DFT results

Cr$_3$C$_2$ (#63) ([010] axis strained uniaxially by -1.2%) was studied in HSE12, where its average volume per atom equals 8.4 Å3/atom. Experimentally, unstrained Cr3C2 (Pnma) has a volume of 8.98 Å³/atom (diffraction).
cubic perovskite TlNiF$_3$ (#221) ((110) biaxial strain, ε = -2%) was studied in HSE, where its ΔE vs. the undeformed cell equals 5.104 meV/atom and its half-trace of the in-plane stress tensor (compression negative) equals -3.014 GPa.
In$_3$Ga$_2$PSb$_4$ (#44) was studied in PET-MAD-S 1.6 (machine-learned potential), where its average volume per atom equals 30.5 Å3/atom.
A15 Nb3Sn (Pm-3n) was studied in HISS, where its electronic density of states near the Fermi level (within about 0.2 eV) equals 1.137 states/eV per atom.
Within GGA-PBEsol, SbAlO$_3$ (#8) is found to have a hole effective mass (harmonic mean over directions) of 0.888 m0 and a median optical transition energy of 6.461 eV.
Within r²SCAN, Zr3Te2Se (R32) is found to have a heat of formation of -1.18 eV/atom.
HfVSn2S8 (P3m1) was studied in r²SCAN+D3(BJ), where its density equals 4.660 g/cm3, its average nearest-neighbor distance equals 2.512 Å, its lattice constant a equals 3.573 Å, its unit cell dimension c equals 23.31 Å and its mean distance d$_{avg}$ of the 6 nearest atoms from the V site equals 2.434 Å.
Within GGA-PBEsol, LaNi$_2$Sb$_2$ (#139) (remark: without LO-TO splitting) is found to have a top zone-centre optical mode of 243 1/cm.
BaCuSn$_3$ (#107) was studied in SevenNet-l3i5 (machine-learned potential), where its bulk modulus equals 43 GPa.
PtZn$_2$Sn (#194) was studied in PET-OMat-S (machine-learned potential), where its heat of formation equals -0.21 eV/atom.
Within r²SCAN, rock-salt ZrS (#225) is found to have an electronic density of states near the Fermi level (within about 0.2 eV) of 0.650 states/eV per atom and a mean Fermi speed of 7.914 10⁵ m/s.
YCrPd$_6$ (#123) was studied in PET-OMat-S (machine-learned potential) (remark: not the ground state), where its average volume per atom equals 16.2 Å3/atom.
Within OFR2, Au$_4$Pd$_4$Ge (#139) is found to have a heat of formation of -0.11 eV/atom.
MnCoPtAu6 (Cm) was studied in LDA (remark: doubtful: it includes the strain energy of another functional's geometry), where its heat of formation equals 0.14 eV/atom.
C$_{12}$H$_{16}$Cl$_4$N$_2$O$_6$Pt (#2) (at a pressure of 2 GPa) was studied in rVV10, where its average volume per atom equals 10.1 Å3/atom. When C12H16Cl4N2O6Pt (P-1) at ambient pressure is measured, the volume is 11.36 Å³/atom (173 K, diffraction).
Hf$_2$Sn$_3$S$_4$Se$_6$ (#156) ((0001) biaxial strain, ε = +1.5%) was studied in r²SCAN+D3(BJ), where its lattice constant a equals 3.791 Å, its unit cell dimension c equals 30.20 Å, its density equals 5.811 g/cm3, its average nearest-neighbor distance equals 2.646 Å, its minimum first-shell distance around Hf equals 2.573 Å and its longest Hf bond length in the first coordination shell equals 2.673 Å.
WAlO4 (C2/m) (+2.4% biaxial strain in the (001) plane, other dimensions held) was studied in r²SCAN0, where its computed minimum direct energy gap equals 3.302 eV.
HfZrMoTiO$_8$ (#16) ([010] axis strained uniaxially by +1.6%) was studied in HSE, where its highest spin moment of any atom equals 1.225 μB, its ΔE vs. the undeformed cell equals 2.416 meV/atom and its uniaxial stress (+ tensile, − compressive) equals 4.522 GPa.
ScPt6Ag (P4/mmm) (+0.8% biaxial strain in the (001) plane) was studied in LDA, where its electronic density of states near the Fermi level (within about 0.2 eV) equals 0.974 states/eV per atom, its ΔE vs. the undeformed cell equals 1.845 meV/atom and its half-trace of the in-plane stress tensor (compression negative) equals 2.356 GPa.
MgTe (P42/mnm) (-1% uniaxial strain along [100]) was studied in RS-DDH, where its computed electronic band gap equals 3.58 eV. When unstrained MgTe (phase not stated) is measured, the band gap is 3.49 eV.
Within LDA, AsS (#194) (at a pressure of 4.5 GPa) is found to have a computed electronic band gap of 0.00 eV. As measured, AsS (α-realgar, P21/c) at ambient pressure has a band gap of 2.4 eV.
Within MACE-MPA-0 (machine-learned potential), MgSc3S (Cmmm) is found to have an average volume per atom of 22.7 Å3/atom.
CoNiSi2 (Pmc21) (-0.5% biaxial strain in the (001) plane) was studied in PET-OMat-S (machine-learned potential), where its average volume per atom equals 11.8 Å3/atom.
GaSCl (#11) was studied in PBEsol+D3 (remark: doubtful: it includes the strain energy of another functional's geometry), where its energy relative to the R3m phase equals 32.17 meV/atom.
Within GGA-PBEsol, LuNbO$_4$ (#141) is found to have an electron band mass of 0.99 m0.
Zn$_4$NiAuGa$_2$ (#123) was studied in LDA (remark: doubtful: it includes the strain energy of another functional's geometry), where its heat of formation equals -0.05 eV/atom.
Within r²SCAN, La$_3$Pd$_4$Zn$_4$ (#71) is found to have a bulk modulus of 86 GPa.
B7N3P3As (Imm2) (at 4 GPa) was studied in PET-OMat-S (machine-learned potential), where its average volume per atom equals 9.2 Å3/atom.
Within HSE, AgSnGaF$_6$ (#143) ((0001) biaxial strain, ε = +1.5%) is found to have a computed electronic band gap of 5.05 eV.
Within PBEsol+DMFT, Ni$_2$AuSn$_4$ (#166) is found to have a maximum PM-phase persistent d-shell moment of 0.033 μB, a largest instantaneous d-electron local moment of 0.952 μB and a mass enhancement m*/m of 1.112.
1T-NbS$_2$ ([11$\bar{2}$0] axis strained uniaxially by +2%) was studied in GFN1-xTB (tight binding), where its electronic density of states near the Fermi level (within about 0.2 eV) equals 1.143 states/eV per atom, its mean Fermi speed equals 2.002 10⁵ m/s, its ΔE vs. the undeformed cell equals 2.123 meV/atom and its uniaxial stress (+ tensile, − compressive) equals 1.841 GPa.
Within r²SCAN, Sn$_{13}$C (#119) (at a pressure of 4 GPa) is found to have a change in cell volume of -6.902 %.